Simulation summary

With CHGNet 0.3.0+D3(BJ) (machine-learned potential), we obtain for zinc-blende CdTe in F-43m (-1% biaxial strain in the (111) plane) a cell volume per atom of 34.6 Å³/atom. In the lab, unstrained CdTe (F-43m) shows a volume of 34.01 Å³/atom (diffraction).